Simulation summary

With r2SCAN, we obtain for Ta5Mn (Cmmm, #65) (-4.5% biaxial strain in the (001) plane, other dimensions held) a calculated band gap of 0.00 eV.
With GFN1-xTB (tight binding), we obtain for MoSSe (Cm, #8) (remark: doubtful: it relaxed to a cell whose proportions differ from the given one's by over 8%) a calculated band gap of 1.06 eV. Measurements on MoSSe (Janus 1H monolayer, P3m1) find an optical gap of 1.75 eV (monolayer, 77 K, photoluminescence).
With HSE06, we obtain for Ga2Al2PSb3 (C2, #5) a calculated band gap of 1.44 eV.
With HSE06, we obtain for Sr2Ca2AsBiO (I4mm) a calculated band gap of 1.55 eV.
Calculations on TiPt2S6 (R-3, #148) (at 6 GPa) with HSE06+D3 yield a calculated band gap of 0.82 eV.
With HSE06, we obtain for Cd3SbBr3 (Pm-3m) (-3.6% biaxial strain in the (111) plane) a calculated band gap of 0.00 eV.
Calculations on Cd2Hg3S2Se3 (Cm, #8) (-3.6% biaxial strain in the (100) plane) with r2SCAN (remark: doubtful: the gap is so narrow that the bands may be crossed or inverted) yield a calculated band gap of 0.06 eV.
With SCAN, we obtain for PtNiAl2 (Fm-3m, #225) a calculated band gap of 0.00 eV.
Calculations on C40H24S2 (P-1, #2) (at 1 GPa) with HSE06+D3(BJ) yield a calculated band gap of 1.12 eV. Measurements on C40H24S2 (P-1) find an optical gap of 1.81 eV (film, UV-vis absorption onset).
With SCAN, we obtain for NaCu2VTe4 (P-42m) a calculated band gap of 0.56 eV.
Calculations on YCuW2O8 (P-1, #2) with GW (G₀W₀@r2SCAN) yield a calculated band gap of 2.55 eV.
With GW (G₀W₀@PBE), we obtain for SnGe3Se3Te (Pm, #6) (+3.38% shear strain between [010] and [100]) a calculated band gap of 0.71 eV.